Compound, Symmetry, Case, Functional, Remark, Result, experiment
PbSiC₂, #25, at 2 GPa, rev-vdW-DF2, -, density of states N(E) averaged over approximately EF ± 0.2 eV 0.311 states/eV per atom; mean Fermi velocity ⟨vF⟩ 8.063 10⁵ m/s, -
wurtzite GaAs, P63mc, -, PBEsol+D3(BJ), -, minimum optical phonon frequency ω_min at the Γ point (imaginary modes negative) 52.51 1/cm, -
CaZnO2, P3m1, +2% biaxial strain in the (0001) plane, rigid-ion Morse (force field), -, E(ε) − E(0) 6.568 meV/atom; average in-plane stress (σxx + σyy)/2 (tensile > 0) 4.538 GPa, -
ZnSO4, F-43m, at 4.5 GPa, GGA-PBEsol, -, minimum optical phonon frequency ω_min at the Γ point (imaginary modes negative) -164.7 1/cm, -
Cd3SeTe2, P-3m1, at 4.5 GPa, GGA-PBEsol, -, cell length a 4.051 Å; c-axis lattice parameter 10.10 Å; ρ_calc 7.768 g/cm3; ⟨dNN⟩ 2.857 Å; minimum distance from Te to its nearest neighbors 2.919 Å; first-shell Te bond distance (max.) 2.936 Å, -
La₂ScAlO₆, #124, -, RPBE, doubtful: it includes the strain energy of another functional's geometry, formation energy from the elements -3.3 eV atom⁻¹, -
Cs₂AuF₄, #139, -, GGA-PBEsol, -, volume 22 Å^3/atom, -
BaCaMn2O6, P4/mmm, +0.5% biaxial strain in the (001) plane, GGA-PBE, not the ground state, net spin moment 0.6 μB per atom, -
ordered InTe₀.₅Se₀.₂₅S₀.₂₅, -, "2D sheet, +1.5% uniaxial strain along a shortest lattice vector", GGA-PBE, -, resulting in-plane strain in the transverse direction -0.382 %, -
ThCr2Si2-type LaCo₂P₂, -, -, RPBE, -, net spin moment 0.2 μB per atom, saturation moment per atom 0.16 μB
cubic HfO₂, -, at 12 GPa, GGA-PBE, -, minimum optical phonon frequency ω_min at the Γ point (imaginary modes negative) 270.7 1/cm; direction-averaged optical dielectric constant 5.220, HfO2 (phase not stated) at ambient pressure: electronic permittivity 4 (from refractive index squared)
ordered Sn₀.₅Ge₀.₅Te, #166, -, HSE06 hybrid DFT, -, calculated Eg^dir 0.401 eV, -
GaIn2Sb3, Cmcm, -, GGA-PBEsol, -, formation energy from the elements 0.1 eV atom⁻¹, -
Ge11C, P3m1, -, MACE-MPA-0 (machine-learned potential), -, B0 68 GPa, -
cubic perovskite CsPbBr₃, -, "+1.5% biaxial strain in the (001) plane, other dimensions held", DFT-LDA, -, calculated VBM–CBM gap 1.3 eV, -
ordered Sn₀.₁Ge₀.₉, #44, -, MACE-MPA-0 (machine-learned potential), without LO-TO splitting, maximum zone-center phonon frequency (no LO-TO splitting) 262 1/cm, -
KLaRu₂S₆, #123, -, MACE-MPA-0 (machine-learned potential), -, formation energy from the elements -0.8 eV atom⁻¹, -
ordered Ga₀.₅Al₁.₅O₃, #155, R32 order with 50% unlike pairs, HSE06@PBE, -, calculated VBM–CBM gap 6.3 eV, "Ga0.5Al1.5O3 (alloy, R-3c): band gap 7.88 eV (film, XPS energy-loss onset)"
ordered Ba₀.₇₅Sr₀.₂₅Si₂, #65, +1.6% biaxial strain in the (001) plane, PET-OMAD-S (machine-learned potential), -, volume 24 Å^3/atom, -
Rb₂PbO₃, #36, -3% biaxial strain in the (001) plane, GGA-PBE, -, volume 20 Å^3/atom, unstrained Rb2PbO3 (Cmc21): volume 20.34 Å³/atom (diffraction)
Ti₃S₅Se, -, "2D sheet, on the lattice of Hf3S5Se", r2SCAN meta-GGA, -, ionization energy 6.4 eV, -
VS₂, #164, +3.6% biaxial strain in the (0001) plane, r2SCAN+rVV10, -, Fermi-level density of states 1.155 states/eV per atom; mean Fermi velocity ⟨vF⟩ 2.266 10⁵ m/s; E(ε) − E(0) 25.41 meV/atom; average in-plane stress (σxx + σyy)/2 (tensile > 0) 6.215 GPa, -
ordered Cd₀.₂₅Mg₀.₇₅S, #99, -, rev-vdW-DF2, -, volume 26 Å^3/atom, -
ordered CuCl₀.₅Br₀.₅, #38, -, GGA-PBE, doubtful, density of states N(E) averaged over approximately EF ± 0.2 eV 0.046 states/eV per atom, -